DFT results

At the DFT-PBE level, cubic intermetallic MgYAuPb in F-43m, #216 (biaxially strained by -1% in the (001) plane) shows a density of 9.136 g/cm³, a mean distance to the nearest neighbour of 3.126 Å, a shortest distance from Y to its first shell of neighbours of 3.126 Å, a longest distance from Y to its first shell of neighbours of 3.126 Å and a strain normal to the (001) plane of 1.578 %.
At the DFT-PBE level, cubic intermetallic SrHg in Pm-3m, #221 shows a density of 7.374 g/cm³, a mean distance to the nearest neighbour of 3.480 Å, a lattice constant a of 4.019 Å and a mean distance from the Sr site to its 8 nearest neighbours of 3.480 Å. In the lab, SrHg (Pm-3m) shows a = 3.953 Å (Guinier powder X-ray diffraction).
According to DFT-PBEsol, Ru2Ge3 in P-4c2 has a density of 9.278 g/cm³, a mean distance to the nearest neighbour of 2.400 Å, a lattice constant a of 5.709 Å, a lattice constant c of 9.224 Å and a mean distance from the Ge site to its first shell of neighbours of 2.462 Å. Experiment gives Ru2Ge3 (P-4c2) a = 5.709 Å (tetragonal Ru2Si3 type, x-ray diffraction). Experiment gives Ru2Ge3 (orthorhombic, Pbcn) a density of 9.23 g/cm³.
At the DFT (r2SCAN) level, orthorhombic intermetallic TaTi2Co6 in C222, #21 shows a density of 9.254 g/cm³, a mean distance to the nearest neighbour of 2.443 Å, a lattice constant a of 4.405 Å, a lattice constant b of 7.982 Å, a lattice constant c of 6.434 Å and a mean distance from the Co site to its first shell of neighbours of 2.673 Å.
At the DFT (r2SCAN) level, tetragonal ZrSe2 (zirconium selenide) in P4_2/nmc, #137 shows a density of 5.714 g/cm³, a mean distance to the nearest neighbour of 2.680 Å, a lattice constant a of 4.636 Å, a lattice constant c of 6.737 Å and a shortest distance from Zr to another atom of 2.680 Å. As measured, ZrSe2 (hexagonal, P-3m1) has a density of 5.48 g/cm³.
According to DFT-PBEsol, CsCl-type AgCl has a density of 6.449 g/cm³, a mean distance to the nearest neighbour of 2.883 Å, a lattice constant a of 3.329 Å and a shortest distance from Ag to another atom of 2.883 Å. Measurements on AgCl (Fm-3m) find a density of 5.56 g/cm³ (single crystal, 293 K).
According to DFT-PBE, B1 PbSe (biaxially strained by +0.8% in the (001) plane) has a density of 7.815 g/cm³, a mean distance to the nearest neighbour of 3.101 Å, a shortest distance from Se to its first shell of neighbours of 3.101 Å, a longest distance from Se to its first shell of neighbours of 3.131 Å and a strain normal to the (001) plane of -0.171 %. Measurements on unstrained PbSe (rock salt, Fm-3m) find a density of 8.26 g/cm³.
At the DFT-PBEsol level, orthorhombic Sn3Mg2S4Se in Imm2, #44 shows a density of 4.615 g/cm³, a mean distance to the nearest neighbour of 2.701 Å, a lattice constant a of 3.896 Å, a lattice constant b of 5.668 Å, a lattice constant c of 19.94 Å and a mean distance from the Sn site to its 6 nearest neighbours of 2.863 Å.
According to DFT-PBE, monoclinic PbSi2N4 in Pm, #6 has a density of 6.014 g/cm³, a mean distance to the nearest neighbour of 1.835 Å, a lattice constant a of 7.866 Å, a lattice constant b of 3.109 Å, a lattice constant c of 7.976 Å and a β of the conventional cell of 115.3 °.
At the DFT-PBEsol level, NbP in P-6m2 shows a density of 6.608 g/cm³, a mean distance to the nearest neighbour of 2.523 Å, a lattice constant a of 3.291 Å, a lattice constant c of 3.319 Å and a mean distance from the Nb site to its 6 nearest neighbours of 2.523 Å. When NbP (tetragonal, I41md) is measured, the density is 6.5 g/cm³ (298 K).
According to DFT-PBEsol, rhombohedral BaPbO2 (barium lead oxide) in R-3m, #166 has a density of 6.654 g/cm³, a mean distance to the nearest neighbour of 2.297 Å, a lattice constant c of 21.40 Å and a mean distance from the Pb site to its 2 nearest neighbours of 2.182 Å.
According to DFT-PBEsol, hexagonal KMgSb (potassium magnesium antimonide) in P6_3mc, #186 has a density of 2.642 g/cm³, a mean distance to the nearest neighbour of 3.038 Å, a lattice constant a of 4.803 Å, a lattice constant c of 11.65 Å and a mean distance from the Mg site to its 3 nearest neighbours of 2.789 Å.